Simulation summary

Measurements on ZrSi2 (Cmcm) find a volume of 16.71 Å³/atom (diffraction). We ran vdW-DF-cx on ZrSi2 [Cmcm] and found that its V/N is 16.6 Å3/atom.
When unstrained ZnS (F-43m) is measured, the thermal conductivity is 27 W/(m K) (m-ZnS grade). When unstrained ZnS (zincblende, F-43m) is measured, the thermal conductivity is 0.26 W/(cm K) (300 K) and the thermal conductivity is 0.264 W/(cm K) (273 K). When zinc-blende ZnS [F-43m] (biaxial ε_∥ = -1%, (001) plane) is calculated with PBEsol, the frequency of the lowest Γ-point optical mode (negative values denote imaginary frequencies) is 283.2 cm⁻¹, the average lattice thermal conductivity at 300 K is 44.19 W/m-K, the κ_ph(300 K) perpendicular to the c axis is 43.57 W/m-K, the lattice thermal conductivity parallel to c (300 K) is 45.42 W/m-K and the isotropic average of the lattice thermal conductivity tensor at 300 K in the absence of isotopic disorder is 51.62 W/m-K.
We ran AM05 on B3N2As [I-4m2] (biaxial ε_∥ = +1.6%, (001) plane) and found that its calculated direct band gap is 1.064 eV.
When CuRu3 [P4/mmm] is calculated with SevenNet-l3i5 (machine-learned potential), the frequency of the lowest Γ-point optical mode (negative values denote imaginary frequencies) is 105.5 cm⁻¹.
In the lab, unstrained GaP (F-43m) shows a smallest direct gap of 2.88 eV. When zinc-blende GaP (biaxial ε_∥ = -1.6%, (001) plane) is calculated with HSE06@PBE, the calculated direct band gap is 2.879 eV.
Experimentally, TiRh3 (Pm-3m) has a Debye temperature of 526 K (calorimetric). When TiRh3 [Pm-3m] is calculated with PBEsol, the single-crystal elastic constant C44 is 191.6 GPa, the ν_H is 0.262, the polycrystalline longitudinal sound velocity is 6.510 km s⁻¹, the speed of sound (shear waves, polycrystal) is 3.700 km s⁻¹ and the Θ_D (elastic) is 511.7 K.
In experiments on Mo (Im-3m), the volume is 15.59 Å³/atom (diffraction). We ran PBEsol on bcc Mo and found that its V/N is 15.3 Å3/atom.
We ran PET-OMAD-S (machine-learned potential) on B1 ScN ([001] axis strained by +2%, remaining dimensions unchanged) and found that its energy difference ΔE with respect to the unstrained lattice is 5.240 meV atom⁻¹ and its uniaxial stress (tension positive) is 7.261 GPa.
When VWSi [F-43m] is calculated with LDA, the V/N is 16.2 Å3/atom.
When H2CdO2 [P-3m1] (biaxial ε_∥ = +2%, (0001) plane) is calculated with HSE06@PBE, the calculated direct band gap is 3.613 eV.
When ε-TiH2 [I4/mmm] is calculated with LDA, the density of states within about 0.2 eV of the Fermi energy is 0.361 states/eV per atom and the Fermi velocity averaged over the Fermi surface is 2.549 10⁵ m/s.
When Hf2CuAl [P4/mmm] is calculated with PBEsol, the room-temperature resistivity is 31.7 μΩ cm.
When LuRu2Sn [Fm-3m] is calculated with PET-OMAD-S (machine-learned potential), the Voigt–Reuss–Hill shear modulus is 76.97 GPa, the E_Hill is 199.3 GPa, the single-crystal elastic constant C11 is 275.3 GPa, the single-crystal elastic constant C12 is 104.7 GPa, the single-crystal elastic constant C44 is 71.85 GPa and the ν_H is 0.294.
When TaW7 [Im-3m] is calculated with MACE-MPA-0 (machine-learned potential), the Voigt–Reuss–Hill shear modulus is 143.1 GPa, the E_Hill is 378.7 GPa, the single-crystal elastic constant C11 is 577.0 GPa, the single-crystal elastic constant C12 is 245.9 GPa, the single-crystal elastic constant C44 is 129.9 GPa and the ν_H is 0.323.
We ran PBEsol on L12 Au3Pd and found that its Fermi velocity averaged over the Fermi surface is 9.146 10⁵ m/s, its directionally averaged bare plasma frequency is 7.268 eV and its orientation-averaged ρλ product is 9.455 10⁻¹⁶ Ω m².
When TaZrC2 [I41/amd] is calculated with PET-MAD-S 1.6 (machine-learned potential), the E_form is -0.90 eV/atom.